At the HSE level, the (112̄0) surface of Ca₃N₂ (P3̄m1, no. 164) (5.8 Å thick layer) shows a mean nearest-neighbor separation of 2.295 Å, a film thickness measured between the outermost atomic centers of 4.259 Å and a smallest interatomic separation of 2.218 Å.

According to GGA-PBEsol, the (11-20) surface of CaNbB4 (P6/mmm) (7.7 Å film) has an electron work function of 3.6 eV.

At the HSE level, Lu₅Sc₃C₆ (P1, no. 1) shows a calculated energy gap of 1.2 eV.

According to LDA, the (110) surface of chalcopyrite CuGaTe₂ (4.2 Å thick layer) (remark: doubtful: it includes the strain energy of another functional's geometry) has a surface energy of 0.5 J m⁻².

According to LDA, the (010) surface of ZrTi₂GeO₈ (Cmm2, no. 35) (9.9 Å thick layer) has an electron affinity (EA) of 6.3 eV.

At the N12-SX level, the (100) surface of GaAl₄P₄As (Imm2, no. 44) (3.9 Å thick layer) shows a calculated energy gap of 2.9 eV.

According to r²SCAN, TiNbAl₂ (I4̄m2, no. 119) has a lattice constant a of 3.870 Å and a c of 8.786 Å.

According to GGA-PBEsol, BaZrNb₂O₈ (P3̄m1, no. 164) has an elastic modulus C33 of 94.68 GPa, an elastic modulus C44 of 16.01 GPa, a Poisson's ratio (Hill) of 0.353, a longitudinal wave speed cL in a polycrystal of 4.710 km s⁻¹, a S-wave velocity of the polycrystalline material of 2.243 km s⁻¹ and a θD from elastic constants of 287.1 K.

According to r2SCAN+rVV10, Pb₂ZnO₂Cl₂ (C2/m, no. 12) has an avg. interlayer spacing of 6.355 Å.

Experimentally, CuCrO2 (R-3m) has an ordered moment of 2.8 μB (single crystal, for Cr, 5 K, neutron diffraction). According to r²SCAN, CuCrO₂ (Cmcm, no. 63) has a maximum local spin moment of 2.675 μ_B.

At the MS-B86bl level, the (001) surface of CaPdAs₂ (Cmcm, no. 63) (6.9 Å thick layer) (remark: doubtful: it includes the strain energy of another functional's geometry) shows a surface energy of 0.5 J m⁻².

At the GGA-PBEsol level, MgHg₂ZnS₄ (P3m1, no. 156) shows an elastic modulus C13 of 45.16 GPa, an elastic modulus C33 of 106.5 GPa, an elastic modulus C44 of 16.05 GPa and a Poisson's ratio (Hill) of 0.364.

At the HSE06+D3(BJ) level, Te4O9 (R-3) shows a calculated widest band gap in the vicinity of the Fermi level of 3.572 eV and a calculated energy of the lowest unoccupied state relative to the highest occupied state of 3.572 eV.

At the r²SCAN level, Ba₄Au₃ (C2/m, no. 12) shows a lattice constant a of 17.23 Å, a b of 4.778 Å, a c of 8.173 Å, a ρ of 6.385 g/cm³, a mean nearest-neighbor separation of 3.293 Å and a conventional unit cell angle β of 118.2 deg.

At the BLYP level, a V_Hf× center in HfSeH₂ (R3m, no. 160) (32-atom simulation cell) (remark: doubtful) shows a net magnetic moment of the simulation cell (spin only) of 0.441 μ_B and a maximum local spin moment of 0.103 μ_B.

At the rVV10 level, a V_N× center in ZnPbTi₄N₂ (P6̄m2, no. 187) (32-atom simulation cell) shows a density of states within about 0.4 eV of the Fermi energy of 0.694 states/eV per atom.

At the r²SCAN level, Ni6TiSi4 (P-6m2) shows a density of states within about 0.4 eV of the Fermi energy of 0.505 states/eV per atom.

According to r²SCAN, Hf₃ZrC₄ (Pm3̄m, no. 221) (remark: doubtful: the k-mesh, or the interpolation on it, may be too coarse) has a density of states within about 0.4 eV of the Fermi energy of 0.097 states/eV per atom.

According to HSEsol, the (100) surface of MgZn₂Al₂ (I4/mmm, no. 139) (9.7 Å thick layer) (remark: doubtful: it includes the strain energy of another functional's geometry) has a surface energy of 1.1 J m⁻².

According to GGA-PBEsol, Ga substituting for Ti in A15 Ti3Ir (Pm-3n) (1 in 24) has a ΔE_sub of -0.4 eV.

At the vdW-DF-C09 level, a two-dimensional crystal of W₂SnS₅Te (Cm, no. 8) (1 layer thick) (remark: doubtful) shows an electron affinity (EA) of 5.5 eV.

According to MACE-MPA-0 (machine-learned potential), Cr substituting for V (6-fold site) in V3Mo3B4 (C2) (1 in 9) has a ΔE_sub of 0.9 eV.

According to r²SCAN, a Sb_Zn center in Mg₂HgZnS₄ (I4̄2m, no. 121) (1 out of 5) (remark: doubtful: the moment doesn't fit the electron count, so bands are partly filled on this k-mesh) has a net magnetic moment of the simulation cell (spin only) of 0.750 μ_B and a maximum local spin moment of 0.166 μ_B.

At the GGA-PBEsol level, Ba6Ru2N6O (R-3) shows a ΔEf of -0.8 eV per atom.